Computed values

[r2SCAN+D3(BJ)] AgO₄I [I4̄2m]: computed minimum direct energy gap = 1.303 eV
[HSE06] PbZnS₂ [R3̄m], at 4 GPa: computed minimum direct energy gap = 1.538 eV
[LDA] AlN, at 6 GPa: computed minimum direct energy gap = 4.292 eV [experimental value: AlN (2H, P63mc) at ambient pressure: band gap = 6.2 eV (direct)]
[HSE06@PBE] Ba₂BiNbO₆ [Amm2]: computed minimum direct energy gap = 1.653 eV [experimental value: Ba2BiNbO6 (double perovskite, R-3): smallest direct gap = 3.24 eV (film, UV-vis transmission and reflection)]